BLYP predicts that tetragonal Ca3SbBrCl2 in P4/mmm has a G_VRH of 19.57 GPa, a modulus of elasticity (Hill average) of 48.27 GPa, a stiffness matrix element C11 of 65.69 GPa, a stiffness matrix element C12 of 11.11 GPa and a stiffness matrix element C13 of 11.88 GPa.
LDA predicts that BiSb5Te9 in P3m1 (remark: doubtful: the gap is so narrow that the bands may be crossed or inverted) has a calculated direct band gap of 0.101 eV.
revM11 predicts that C4H6N2S2Sn in Pmmn (at 3 GPa) has a calculated bandgap of 10.22 eV.
PBEsol0 gives trigonal TiSn3SSe7 in P3m1 (biaxially strained by +1.5% in the (0001) plane, cell otherwise fixed) a calculated direct band gap of 1.633 eV.
mBEEF gives Mn2Rh3Sb in P-3m1 (-3% biaxial strain in the (0001) plane) a net magnetization of 1.65 μB/atom.
HSE06 gives orthorhombic Ba5Se2S2Te in Immm a cell parameter a of 4.673 Å, a b-axis lattice constant of 6.659 Å, a lattice constant c of 23.41 Å, a D_calc of 4.724 g/cm³ and a mean distance to the closest neighbouring atom of 3.251 Å.
r2SCAN predicts that cubic Ru3Ga in Pm-3m has an atomic volume of 13.8 Å³/atom.
PBEsol gives 1T-PtTe2 ((0001)-plane biaxial strain: +1%) (remark: doubtful) a mean Fermi speed of 5.398 10⁵ m/s.
PBEsol predicts that orthorhombic Mn2Co3Au3 in Pmmm (keeping the Mn2Pd3Au3 lattice) has a mean distance to the closest neighbouring atom of 2.715 Å and an average Co-site bond length (12 nearest neighbors) of 2.768 Å.
PBEsol gives tetragonal BaAg2As2 in I4/mmm an atomic volume of 22.6 Å³/atom. When it is measured, the volume is 23.02 Å³/atom (295 K, diffraction).
PET-OMAD-S (machine-learned potential) predicts that Nb3WTi2C6 in P-3m1 has a G_VRH of 144.3 GPa, a modulus of elasticity (Hill average) of 367.5 GPa, a stiffness matrix element C11 of 453.3 GPa, a stiffness matrix element C12 of 157.6 GPa, a stiffness matrix element C13 of 197.1 GPa and a stiffness matrix element C33 of 420.0 GPa.
HSE06 gives HfAu8 in I4/mmm a D(E) averaged from about 0.2 eV below to about 0.2 eV above EF of 0.367 states/eV per atom.
PET-OMat-S (machine-learned potential) gives PuRu2Si2 in Fmmm (+2.4% biaxial strain in the (001) plane) (remark: not the ground state) an atomic volume of 17.3 Å³/atom.
SevenNet-0 (machine-learned potential) predicts that Ag2UO4 in I4/mmm has an atomic volume of 15.9 Å³/atom.
PBEsol predicts that monoclinic SrCaIrGaO6 in Cm (+1% uniaxial strain parallel to [001]) has a net magnetization of 0.17 μB/atom.
PET-MAD-S 1.6 (machine-learned potential) predicts that antifluorite Mg2Si (+0.8% uniaxial strain parallel to [111]) has an atomic volume of 21.2 Å³/atom. When unstrained Mg2Si (Fm-3m) is measured, the volume is 21.22 Å³/atom (diffraction).
PBEsol+SOC predicts that HfPo in F-43m has an atomic volume of 35.6 Å³/atom. When HfPo (P63/mmc) is measured, the volume is 23.95 Å³/atom (diffraction).
SCAN+rVV10 predicts that tetragonal MnPd5As in P4/mmm (parallel spin alignment) has a D(E) averaged from about 0.4 eV below to about 0.4 eV above EF of 0.308 states/eV per atom, a spin polarization around the Fermi energy of 27.20 % and a largest atomic spin magnetic moment of 4.189 μB.
WC predicts that orthorhombic ZnInPO in Pmc2_1 (-0.75% uniaxial strain parallel to [100]) has a D(E) averaged from about 0.2 eV below to about 0.2 eV above EF of 0.087 states/eV per atom.
r²SCAN+rVV10 gives tetragonal Co3Al4 in I4/mmm an enthalpy of formation of -0.33 eV atom⁻¹.
LDA predicts that tetragonal FePt4PdSb in P4/mmm (remark: doubtful: it includes the strain energy of another functional's geometry) has an enthalpy of formation of -0.20 eV atom⁻¹.
HSE06 gives tetragonal Fe2NiB in I-4 (+1.5% uniaxial strain parallel to [100]) a D(E) averaged from about 0.4 eV below to about 0.4 eV above EF of 0.320 states/eV per atom, a spin polarization around the Fermi energy of -36.31 % and a largest atomic spin magnetic moment of 3.156 μB.
PBEsol gives tetragonal FeCu4S5 in I-4 a D(E) averaged from about 0.2 eV below to about 0.2 eV above EF of 0.572 states/eV per atom, a spin polarization around the Fermi energy of 37.71 % and a largest atomic spin magnetic moment of 2.005 μB.
HSE06 gives K2SiAsP in Ima2 (-2.4% uniaxial strain along [001], other dimensions held) a calculated direct band gap of 2.353 eV, an E_strain of 2.049 meV atom⁻¹ and a uniaxial stress σ (positive in tension) of -0.953 GPa.
r2SCAN gives rhombohedral BaPb2Ta2O8 in R3m an enthalpy of formation of -2.55 eV atom⁻¹.
r2SCAN gives rhombohedral Au8SF6 in R-3 (remark: doubtful: the gap is so narrow that the bands may be crossed or inverted) a calculated bandgap of 0.13 eV.
PET-OMAD-S (machine-learned potential) predicts that monoclinic PbZnSSe in P2/m has a G_VRH of 25.82 GPa, a modulus of elasticity (Hill average) of 67.63 GPa, a Poisson's ratio (Voigt–Reuss–Hill average) of 0.309, a longitudinal wave velocity of the polycrystalline aggregate of 3.641 km s⁻¹, a transverse elastic wave velocity in the polycrystal of 1.913 km s⁻¹ and a Debye temperature (elastic) of 225.4 K.
MACE-MPA-0 (machine-learned potential) predicts that NbGaO2 in R-3m has a stiffness matrix element C44 of 35.31 GPa, a Poisson's ratio (Voigt–Reuss–Hill average) of 0.247, a longitudinal wave velocity of the polycrystalline aggregate of 4.645 km s⁻¹, a transverse elastic wave velocity in the polycrystal of 2.694 km s⁻¹ and a Debye temperature (elastic) of 371.3 K.
WC predicts that tetragonal Ca3HfSnO7 in I4mm has a hole conductivity effective mass (directional harmonic mean) of 1.262 m_0.
SCAN gives Ta8BP3 in P422 a D(E) averaged from about 0.4 eV below to about 0.4 eV above EF of 0.497 states/eV per atom.
PBEsol predicts that orthorhombic SrCaPb in Pnma ([010], [001] shear strain component = +1.2%) has a calculated bandgap of 0.23 eV.
optB88-vdW predicts that monoclinic B6N3As2Sb in Cm has a D(E) averaged from about 0.4 eV below to about 0.4 eV above EF of 0.067 states/eV per atom.